Formula; Symmetry; System; Method; Result; lab value
ordered Zr₀.₂Ti₀.₈N; I4/m; -; PBEsol; "lattice parameter a 6.772 Å; c lattice constant 4.297 Å"; -
Ta₂O₅; Cmmm; -; PBEsol; "lattice parameter a 3.845 Å; b 13.02 Å; c lattice constant 3.865 Å; density 7.585 g/cm3; average distance from each atom to its closest neighbor 1.936 Å; minimum interatomic distance 1.903 Å"; Ta2O5 (rhombic): density 8.2 g/cm³
ordered Sn₀.₂₅Ge₀.₇₅S₀.₂₅Se₀.₇₅; Pm; -; r2SCAN+rVV10; "lattice parameter a 4.557 Å; b 3.832 Å; c lattice constant 10.94 Å"; -
ordered Cd₀.₅Zn₀.₅S₀.₅Se₀.₅; P3m1; -; PBE; "lattice parameter a 4.120 Å; c lattice constant 6.759 Å; density 4.827 g/cm3; average distance from each atom to its closest neighbor 2.442 Å; minimum interatomic distance 2.354 Å"; -
WGeSi; C2/m; -; PBEsol; "lattice parameter a 8.638 Å; b 3.258 Å; c lattice constant 6.520 Å"; -
rhombohedral FeBiO₃; R3c; substitutional Mg on the Bi site, 1 of 6 replaced; PBEsol; "lattice parameter a 5.452 Å; c lattice constant 13.53 Å; mean dopant-site bond length (CN = 6) 2.181 Å; volumetric strain based on volume per atom -4.122 %"; -
monoclinic HfO2; P21/c; -; PBEsol; "lattice parameter a 5.078 Å; b 5.157 Å; c lattice constant 5.246 Å; density 10.32 g/cm3; average distance from each atom to its closest neighbor 2.065 Å; cell angle beta (conventional cell) 99.65 °"; a = 5.116, b = 5.172, c = 5.295 Å (on the paper's own axes), density 10.3 g/cm³ (monoclinic, powder)
zinc-blende AlN; -; substitutional As on the N site, 1 of 16 replaced; PBEsol; "lattice parameter a 4.454 Å; mean dopant-site bond length (CN = 4) 2.258 Å; volumetric strain based on volume per atom 5.359 %"; -